First-principles data

SiC in P63/mmc
functional: PBE
density of states within about 0.2 eV of the Fermi level: 0.102 states/eV per atom

ZrTaB2 in P4/mmm
functional: r2SCAN
density of states within about 0.2 eV of the Fermi level: 0.303 states/eV per atom
mean Fermi velocity: 8.144 10⁵ m/s

Sn2SSe2Te in P3m1, at the lattice parameters of Mo2SSe2Te
functional: r2SCAN
density of states within about 0.2 eV of the Fermi level: 0.447 states/eV per atom

HfNbCrN3 in P3m1
functional: PBE
density of states within about 0.2 eV of the Fermi level: 0.342 states/eV per atom
spin polarisation near the Fermi level: -6.55 %
largest spin moment on one atom: 2.286 μB

Sn2SiGe3 in P3m1, (0001) biaxial strain, ε = +2%
functional: r2SCAN+rVV10
density of states within about 0.2 eV of the Fermi level: 0.042 states/eV per atom

CoO2, atomically thin sheet, in-plane uniaxial ε = +3.2%, ⊥ shortest lattice translation
functional: WC
density of states within about 0.2 eV of the Fermi level: 0.670 states/eV per atom
spin polarisation near the Fermi level: -84.47 %
largest spin moment on one atom: 0.745 μB

CeB6 in Pm-3m
functional: WC
remark: doubtful
density of states within about 0.2 eV of the Fermi level: 0.723 states/eV per atom
spin polarisation near the Fermi level: 59.05 %

LaCrGe3 in P63/mmc, (0001) biaxial strain, ε = -3%
functional: PBEsol
density of states within about 0.2 eV of the Fermi level: 0.375 states/eV per atom
spin polarisation near the Fermi level: -63.47 %
largest spin moment on one atom: 1.330 μB
energy relative to the unstrained cell: 30.83 meV/atom
mean in-plane stress, positive in tension: -9.355 GPa
measured: unstrained LaCrGe3 (hexagonal BaNiO3-type, P63/mmc): ordered moment = 1.22 μB (for Cr, neutron diffraction)